Task: estimate the LDA result for NaLi2TlI4 in Cmmm.
Answer: volume 30.8 Å³ per atom

Q: What does vdW-DF3-opt1 give for Hf₂SnS₆ in C2/m?
A: The mean electron mass is 0.54 electron masses.

Task: estimate the PBEsol result for La₂O₃ in R3̄c (remark: without LO-TO splitting).
Answer: top optical phonon 509 cm⁻¹
In the lab, La2O3 (P-3m1) shows a highest zone-centre phonon of 408 cm⁻¹ (single crystal, Raman spectroscopy).

Q: What does SCAN+rVV10 give for RhTeS₂ in C2/m?
A: The density of states within about 0.4 eV of the Fermi level is 0.282 states/eV per atom.

Q: What does LDA give for NaLuS2 in R-3m (+3% biaxial strain in the (0001) plane)?
A: The calculated smallest direct gap is 3.052 eV.

Q: What does PBEsol give for LaPtGe₂Si in I4mm?
A: The resistivity times mean free path, ρλ (along c) is 38.86 10⁻¹⁶ Ω m².

Task: estimate the r2SCAN result for CmCo₂ in Fd3̄m (remark: not the ground state).
Answer: volume 15.3 Å³ per atom

Task: estimate the MACE-MPA-0 (machine-learned potential) result for Ta₆AlSn in Pm3̄.
Answer: lowest optical phonon at the zone centre (negative if imaginary) 63.37 cm⁻¹